According to r2SCAN meta-GGA, Y3As2Bi (P-3m1, trigonal) (P3m1 site ordering, fraction of unlike pairs = 33%) has a volume per atom of 26.8 Å³/atom.
According to r2SCAN-L, NaLi2Y3S6 (C2/m, monoclinic) has a volume per atom of 20.8 Å³/atom.
At the r2SCAN+D3(BJ) level, C4H9NO3 (P2_12_12_1, orthorhombic) shows a volume per atom of 7.6 Å³/atom. Experimentally, it has a volume of 8.38 Å³/atom (100 K, diffraction).
According to vdW-DF3-opt1, SnO2 (Pbca) has a volume per atom of 12.8 Å³/atom. When SnO2 (P42/mnm) is measured, the volume is 11.92 Å³/atom (diffraction).
According to MACE-MPA-0 (machine-learned potential), LaGaBi2 (P6/mmm) has a volume per atom of 30.3 Å³/atom. In the lab, LaGaBi2 (P6/mmm) shows a volume of 29.10 Å³/atom (295 K, diffraction).
At the r2SCAN meta-GGA level, Ti3Te4 (R-3, rhombohedral) (biaxially strained by +1% in the (0001) plane) shows a volume per atom of 29.0 Å³/atom.
At the DFT (PBEsol) level, Co3AgCu2Au2 (R3m, rhombohedral) shows a volume per atom of 13.3 Å³/atom.
At the r2SCAN meta-GGA level, Ca4TiN4 (P-1, triclinic) shows a volume per atom of 15.8 Å³/atom. In experiments on it, the volume is 15.77 Å³/atom (diffraction).
At the HSEsol level, AuCd-type NbPt shows a volume per atom of 15.7 Å³/atom.
According to DFT (PBEsol), Co5RhPt2 (P3m1, trigonal) has a volume per atom of 12.3 Å³/atom.
At the SG4 level, Zr4NbGa3 (I4/mmm, tetragonal) shows a volume per atom of 18.6 Å³/atom.
At the SevenNet-l3i5 (machine-learned potential) level, LaZnAg3Si2 (Amm2, orthorhombic) shows a volume per atom of 19.0 Å³/atom.